First-principles data

1. NbCuRhAl (P4mm): PET-OMat-S (machine-learned potential) bulk modulus B0 167 GPa
2. w-BN (P63mc), at 2.5 GPa: GFN1-xTB (tight binding) calculated energy band gap 9.7 eV; vs experiment: BN (phase not stated) at ambient pressure: band gap = 6.4 eV (300 K, indirect)
3. CuGaNi (P3m1): r²SCAN ρ × λ (directional average) 8.649 10⁻¹⁶ Ω m², ρλ perpendicular to the c-axis 8.573 10⁻¹⁶ Ω m², ρ × λ parallel to the c axis 8.805 10⁻¹⁶ Ω m², ν_VRH 0.361, isotropic aggregate VP 4.891 km s⁻¹, transverse sound velocity vt of the polycrystalline aggregate 2.281 km s⁻¹
4. Li2CN2 (lithium carbodiimide) (I4/mmm), +2% uniaxial strain along [001], other dimensions held: PBEsol calculated energy band gap 3.7 eV
5. BGaP3Sb (P3m1): PBE E_form 0.1 eV atom⁻¹
6. zinc-blende AlP (F-43m), -3% biaxial strain in the (001) plane: SCAN average volume per atom 20 A^3/atom
7. AlN (aluminum nitride), -1% biaxial strain in the (0001) plane: PET-OMAD-S (machine-learned potential) average volume per atom 10 A^3/atom; vs experiment: unstrained AlN (P63mc): volume = 10.43 Å³/atom (diffraction)
8. cubic argentous oxide, at 3 GPa: r²SCAN calculated Eg^dir 0.290 eV; vs experiment: Ag2O (Pn-3m) at ambient pressure: band gap = 1.46 eV
9. AgLi (I4_1/amd), on the lattice of AgAl: optB88-vdW electronic density of states near the Fermi level (within about 0.2 eV) 0.340 states/eV per atom, Fermi-surface average of vF 8.358 10⁵ m/s
10. PtGe (platinum monogermanide) (P6_3/mmc), on the lattice of PtSn: PET-MAD-S 1.6 (machine-learned potential) frequency of the lowest Γ-point optical mode (negative values denote imaginary frequencies) -29.35 cm-1
11. TaTiW2 (Cmm2): r²SCAN ν_VRH 0.368, isotropic aggregate VP 4.502 km s⁻¹, transverse sound velocity vt of the polycrystalline aggregate 2.057 km s⁻¹, elastic-constant Debye temperature TD 270.8 K
12. ordered In0.5Ga0.25Al0.25As (P-42m): PBEsol (remark: doubtful: the gap is so narrow that the bands may be inverted) me* 0.02 m_0
13. GaBAs2 (R3m), -2.25% biaxial strain in the (0001) plane: PBEsol GH 60.86 GPa, isotropic Young's modulus in the Voigt–Reuss–Hill (VRH) scheme 153.0 GPa, elastic constant C11 184.8 GPa, elastic constant C12 56.80 GPa, elastic constant C13 56.87 GPa, elastic constant C33 238.5 GPa
14. Mg2O3Zn (I4/mmm), +1.5% biaxial strain in the (001) plane: PET-OMat-S (machine-learned potential) elastic strain energy 3.322 meV/atom, mean in-plane stress (negative in compression) 3.470 GPa
15. Rb2Te (rubidium telluride) (Fm-3m), on the lattice of Rb2Se: r²SCAN+D4 calculated energy band gap 2.6 eV; vs experiment: unstrained Rb2Te (phase not stated): band gap = 3.3 eV
16. C15 Al2Sc (Fd-3m): PBEsol crystallographic density Dx 3.077 g/cm^3, ⟨dNN⟩ 2.816 Å, cell length a 7.530 Å, mean distance d_avg of the 6 nearest atoms from the Al site 2.662 Å; vs experiment: density = 3.017 g/cm³ (X-ray density), a = 7.579 Å (MgCu2 type)
17. CWZr (P3m1): r²SCAN average volume per atom 14 A^3/atom
18. ZnTe (F-43m), at 1.5 GPa: PBEsol me* 0.09 m_0; vs experiment: ZnTe (F-43m) at ambient pressure: electron mass = 0.13 m_e
19. AuPd2InSn2 (P-3m1): PBE electronic density of states near the Fermi level (within about 0.2 eV) 0.370 states/eV per atom
20. antifluorite magnesium stannide (Fm-3m): PBE (remark: doubtful) electronic density of states near the Fermi level (within about 0.2 eV) 0.080 states/eV per atom
21. cubic boron arsenide (F-43m): LDA average volume per atom 13 A^3/atom; vs experiment: volume = 13.63 Å³/atom (diffraction)
22. ordered Sc0.5Ga0.5N (P3m1), on the lattice of ScInN2: PBE calculated energy band gap 1.5 eV
23. alpha-Ta2C (P-3m1): LDA average volume per atom 13 A^3/atom; vs experiment: volume = 13.77 Å³/atom (293 K, diffraction)
24. ScCo2Si2 (I4/mmm): r²SCAN electronic density of states near the Fermi level (within about 0.4 eV) 0.458 states/eV per atom